CdHgTe2 in P-4m2, 2 + 2 superlattice; r²SCAN+D3(BJ)+SOC (remark: doubtful: the gap is so narrow that the bands may be crossed or inverted); computed band gap 0.09 eV
W3Ta in Ama2; HISS+SOC; computed band gap 0.00 eV
BN in F-43m, +2.25% shear strain between [110] and [001]; AM05; computed band gap 4.24 eV [experiment: unstrained BN (zinc blende, F-43m): band gap = 6.36 eV (8 K, luminescence excitation spectroscopy)]
defect stannite zinc thiogallate; HISS+SOC; computed band gap 3.71 eV
tetragonal NbSnTi<sub>2</sub> in P4/mmm; HSE06; computed band gap 0.00 eV
NbVN2 in Imm2, +2.4% uniaxial strain along [001]; vdW-DF-cx; computed band gap 0.00 eV
tetragonal MgTaTi in P4/nmm; WC; computed band gap 0.00 eV
CaScCu2Al2 in P-3m1; LDA; computed band gap 0.00 eV
triclinic CaMg<sub>3</sub>N<sub>6</sub>Ta<sub>2</sub> in P1; optB86b-vdW; computed band gap 3.02 eV
orthorhombic Ge<sub>2</sub>PbS<sub>6</sub> in Fdd2; RS-DDH (remark: doubtful: the result may owe much to the strain of another method's geometry); computed band gap 1.38 eV
rock-salt cadmium sulfide, +1% (110) biaxial strain, out-of-plane dimension fixed; rVV10 (remark: doubtful: the gap is so narrow that the bands may be crossed or inverted); computed band gap 0.11 eV [experiment: unstrained CdS (P63mc): band gap = 2.4 eV (295 K)]
AgAuIn2Bi2 in F222; optB88-vdW; computed band gap 0.00 eV
In2Al4P3As3 in P3m1, +2% biaxial strain in the (0001) plane; HSE06; computed band gap 1.54 eV
Pb2CdI6 in P-31m, at 3 GPa; HISS+SOC; computed band gap 2.40 eV
orthorhombic RuZr<sub>3</sub> in Immm; PBEsol+DMFT; computed band gap 0.00 eV
tetragonal Bi<sub>2</sub>CuGa<sub>3</sub>Te<sub>2</sub> in P-4m2; WC; computed band gap 0.00 eV
Si3C2Ge in I-4m2, +3% biaxial strain in the (100) plane, other dimensions held; HSE06; computed band gap 0.00 eV
cubic strontium titanate, [110], [001] shear strain component = +3.38%; r2SCAN; computed band gap 2.17 eV [experiment: unstrained SrTiO3 (perovskite, Pm-3m): band gap = 3.3 eV]
tetragonal AgCuGa<sub>2</sub>La in I-4m2, lattice fixed to that of MgLaCuGa<sub>2</sub>; LAK; computed band gap 0.00 eV
Ba2Sr2Ti2Te7Se in P1, at 2 GPa; r²SCANh; computed band gap 1.54 eV
tetragonal CdSTe<sub>2</sub>Zn<sub>2</sub> in I-4m2; AM05; computed band gap 0.75 eV
alpha-zirconium monosilicide; HSEsol; computed band gap 0.00 eV [experiment: band gap = 0 eV (B27, metallic, no gap)]
Sc2InN3 in I4/mmm, +1.5% biaxial strain in the (001) plane; B3LYP; computed band gap 2.08 eV
tetragonal InMg<sub>3</sub>Pd<sub>2</sub> in P4/mmm; HSE06; computed band gap 0.00 eV